DFT results

InAgCs2Br3Cl3 in Cmcm
functional: DFT-PBEsol
formation energy per atom: -1.35 eV per atom

NbSeTe in R3m
functional: DFT (LDA)
electronic DOS g(E_F): 0.928 states/eV per atom
⟨v_F⟩: 2.771 10⁵ m/s

AgZr in Pm-3m
functional: optB88-vdW
N(E) within ~0.2 eV of E_F: 1.475 states/eV per atom
⟨v_F⟩: 3.034 10⁵ m/s

W2LaLiO8 in I-4
functional: DFT-PBEsol
calculated smallest valence-to-conduction band gap at the same k-point: 4.060 eV

Cd2SnZnO4 in Amm2
functional: PBE+D3(BJ)
cell parameter along the b axis: 7.062 Å
density: 7.078 g/cm³
shortest O–neighbor distance in the first coordination shell: 2.026 Å

strontiofluorite (SrF2), at 2 GPa
functional: PBE+D4
static dielectric constant κ: 6.8
experiment: SrF2 (Fm-3m) at ambient pressure: static permittivity 6.5 (300 K, at 500 Hz-100 GHz)

WMoS2Se2 in P3m1, at 2 GPa
functional: PBE0@PBE
calculated smallest valence-to-conduction band gap at the same k-point: 2.580 eV
experiment: WMoS2Se2 (alloy, P63/mmc): optical gap 1.74 eV (nanostructure, UV-Vis absorbance)

beta-Y2Si2O7, +1.5% uniaxial strain along [010], other dimensions held
functional: DFT-PBE
remark: without LO-TO splitting
top zone-centre optical mode: 1041 1/cm

ZnCuO2 in Pmma
functional: rev-vdW-DF2
formation energy per atom: -0.83 eV per atom

SnSiC2 in P-6m2
functional: rev-vdW-DF2
remark: without LO-TO splitting
top zone-centre optical mode: 885 1/cm

skutterudite-type NiSb3, -1.5% biaxial strain in the (110) plane
functional: optB86b-vdW
N(E) within ~0.4 eV of E_F: 0.518 states/eV per atom

InAlSb2 in R3m
functional: DFT-PBE
arithmetic mean of the Voigt and Reuss shear moduli: 23.61 GPa
VRH-averaged elastic modulus E: 59.67 GPa
C11: 77.37 GPa
C12: 26.52 GPa
C13: 22.00 GPa

NiAuPd2In2 in P3m1
functional: SevenNet-0 (machine-learned potential)
volume per atom: 16.8 Å³/atom

Al2LuYO6 in I-42m, on the lattice of LaLuAl2O6
functional: DFT-PBE
average nearest-neighbor distance: 2.003 Å
average distance from the Y site to its 12 nearest neighbors: 2.678 Å

Hg4CdS5 in R3m
functional: Stillinger-Weber (force field)
arithmetic mean of the Voigt and Reuss shear moduli: 27.21 GPa
VRH-averaged elastic modulus E: 71.90 GPa
C11: 105.6 GPa
C12: 49.69 GPa
C13: 45.59 GPa
C33: 110.8 GPa

ZnIn2HfO6 in P-6m2
functional: SevenNet-l3i5 (machine-learned potential)
arithmetic mean of the Voigt and Reuss shear moduli: 31.91 GPa
VRH-averaged elastic modulus E: 89.26 GPa
C11: 205.7 GPa
C12: 176.9 GPa
C13: 102.9 GPa
C33: 175.2 GPa

HgZnSeTe in P3m1
functional: DFT-PBE
bulk modulus B: 43 GPa

magnesiochromite (Cr2MgO4)
functional: DFT-PBE
remark: not the ground state
maximum spin magnetic moment on a single atom: 2.822 Bohr magnetons
experiment: ordered moment 2.63 μB (for Cr, 4.2 K)

B6N5P in R3, -2.4% biaxial strain in the (0001) plane
functional: PET-OMat-S (machine-learned potential)
volume per atom: 6.6 Å³/atom

Co5Mg3O8 in P3m1
functional: DFT-PBEsol
remark: not the ground state
formation energy per atom: -1.39 eV per atom

Au2Bi in Fd-3m
functional: DFT (r2SCAN)
bulk modulus B: 111 GPa

VTiO4 in P-421m, -3% uniaxial strain along [110]
functional: DFT-PBEsol
volume per atom: 9.9 Å³/atom

Nb2CN in R-3m
functional: AM05
volume per atom: 10.9 Å³/atom

ScInO3 in P63/mmc
functional: PBEsol0
calculated E_g: 4.57 eV

NaCl-type YSb
functional: MACE-MPA-0 (machine-learned potential)
isotropic aggregate V_P: 4.261 km/s
transverse wave speed c_T in a polycrystalline solid: 2.467 km/s
Debye temperature Θ_D from the average sound velocity: 262.2 K

S in Pnnm
functional: DFT (LDA)
total-energy difference E − E_R-3: -4.55 meV per atom

AuMn3La2Si4 in P-4m2, +1% biaxial strain in the (001) plane
functional: PET-OMat-S (machine-learned potential)
E(ε) − E(0): 1.888 meV per atom
direction-averaged in-plane stress σ_ip (positive for tension): 1.662 GPa

AlW in Cmmm
functional: DFT (LDA)
N(E) within ~0.2 eV of E_F: 0.483 states/eV per atom
⟨v_F⟩: 6.995 10⁵ m/s

WGd3O6Br3 in P63/m
functional: PBE+U
maximum spin magnetic moment on a single atom: 6.840 Bohr magnetons

TiCaAsCl in Pmm2
functional: DFT-PBE
remark: doubtful: the run may have ended in a false, metastable or unconverged electronic or spin state
magnetic moment per atom: 0.00 Bohr magnetons per atom

CuCo2O4 in R3m, +3% uniaxial strain along [0001]
functional: MACE-MPA-0 (machine-learned potential)
E(ε) − E(0): 4.780 meV per atom
σ (uniaxial, tension positive): 5.238 GPa

rock-salt BiY in Fm-3m
functional: DFT-PBEsol
density: 8.156 g/cm³
average nearest-neighbor distance: 3.118 Å
lattice parameter a: 6.237 Å
average distance from the Bi site to its 6 nearest neighbors: 3.118 Å
experiment: a = 6.261 Å